r2SCAN+SOC predicts that WZnAl$_2$ intermetallic (No. 139) has an electronic DOS in a window of about ±0.2 eV centered on the Fermi energy of 0.067 states/eV per atom.

r2SCAN+D3(BJ) predicts that Nb3V3C5N (P4/mmm) has a mean atomic volume of 10.1 Å³/atom.

PET-OMAD-S (machine-learned potential) gives SiO$_2$ (silicon dioxide) (No. 72) a mean atomic volume of 13.3 Å³/atom. Experimentally, SiO2 (P3221) has a volume of 12.56 Å³/atom (diffraction).

DFT-HSE06 gives CrWCu$_8$ intermetallic (No. 10) a calculated energy band gap of 0.00 eV.

optB86b-vdW gives Ir (Cmcm) an electronic DOS in a window of about ±0.4 eV centered on the Fermi energy of 1.253 states/eV per atom.

MGGAC gives SrPbHgO$_2$ICl (No. 8) (remark: doubtful) an orientationally averaged effective hole mass (harmonic average) of 1.022 m_e.

DFT-r2SCAN gives Mg$_6$SSe$_5$ (No. 12) a mean separation ⟨d⟩ between magnesium and its 6 closest neighbors of 2.715 Å.

DFT-r2SCAN predicts that La$_2$CoSn intermetallic (No. 160) (ε$_{biax}$ = -1.6% in the (11$\bar{2}$0) plane) has a length of lattice vector a of 4.580 Å, a length of lattice vector c of 16.32 Å, a calculated density of 7.540 g/cc, a mean nearest-neighbor separation of 2.860 Å, a minimum distance from La to its nearest neighbors of 2.966 Å and a longest La–X distance (X = first-shell neighbor) of 3.672 Å.